DFT results

CaMgSn2O6 (R3) | r²SCAN | cell volume per atom: 12 Å³ per atom
BaCuSF (P4/nmm) | r2SCAN+rVV10 | cell volume per atom: 19 Å³ per atom
monoclinic TeO₂ (P2₁/c, #14) | GGA-PBE | cell volume per atom: 17 Å³ per atom [observed: TeO2 (P41212): volume 14.70 Å³/atom (diffraction)]
cubic Sr₃Zn₃As₄ (I-43d, #220) | r2SCAN+rVV10 | cell volume per atom: 23 Å³ per atom
orthorhombic BiI₂Cl (Imm2, #44) | r²SCAN | cell volume per atom: 42 Å³ per atom
orthorhombic TaO(PO₄) (Imm2, #44) | HSE | cell volume per atom: 12 Å³ per atom [observed: TaO(PO4) (P21/c): volume 14.08 Å³/atom (diffraction)]
rhombohedral LiBeSb (R3m, #160) | r2SCAN+rVV10 | cell volume per atom: 17 Å³ per atom [observed: LiBeSb (P63mc): volume 16.78 Å³/atom (diffraction)]
rhombohedral Mn₃GeC (R-3m, #166) | GGA-PBE | cell volume per atom: 11 Å³ per atom [observed: Mn3GeC (I4/mcm): volume 11.68 Å³/atom (diffraction)]
cubic ScMgPt₂ (Fm-3m, #225) | GGA-PBEsol | cell volume per atom: 16 Å³ per atom
orthorhombic Ba₃Pb₂Br₁₀ (Pnma, #62) | r2SCAN+rVV10 | cell volume per atom: 32 Å³ per atom
tetragonal LiMg₂Ni₂Sb₂ (I-42d, #122) | r²SCAN | cell volume per atom: 17 Å³ per atom
monoclinic Ba(SCN)₂ (C2/c, #15) | r²SCAN | cell volume per atom: 22 Å³ per atom [observed: volume 21.29 Å³/atom (diffraction)]
triclinic Ba₂PbO₃ (P-1, #2) | r2SCAN+rVV10 | cell volume per atom: 20 Å³ per atom
Li2Ba3CuAs3 (P-6m2) | GGA-PBE | cell volume per atom: 27 Å³ per atom
monoclinic Cs₂KBiBr₆ (P2₁/c, #14) | r2SCAN+rVV10 | cell volume per atom: 40 Å³ per atom
hexagonal ThHg₂ (P6/mmm, #191) | GGA-PBEsol | cell volume per atom: 24 Å³ per atom [observed: ThHg2 (P63/mmc): volume 25.12 Å³/atom (diffraction)]
orthorhombic TiAsTe (Immm, #71) | r²SCAN | cell volume per atom: 20 Å³ per atom [observed: volume 20.00 Å³/atom (153 K, diffraction)]
orthorhombic Na₃PO₂S₂ (Pca2₁, #29) | r2SCAN+rVV10 | cell volume per atom: 18 Å³ per atom [observed: Na3PO2S2 (Pbca): volume 18.17 Å³/atom (diffraction)]
hexagonal Rb₂Li₁₂S₇ (P-6, #174) | r2SCAN+rVV10 | cell volume per atom: 17 Å³ per atom
triclinic Si₄O₅(PO₄)₂ (P-1, #2) | r²SCAN | cell volume per atom: 14 Å³ per atom
tetragonal CuGaGe₂P₄ (I-42m, #121) | r²SCAN | cell volume per atom: 19 Å³ per atom
tetragonal K₂Zr₂CBi₂ (I4/mmm, #139) | r²SCAN | cell volume per atom: 28 Å³ per atom
monoclinic LiClO₂ (C2/m, #12) | r2SCAN+rVV10 | cell volume per atom: 15 Å³ per atom [observed: LiClO2 (P42/ncm): volume 14.35 Å³/atom (293 K, diffraction)]
triclinic Ag₃HgVO₄ (P1, #1) | r²SCAN | cell volume per atom: 15 Å³ per atom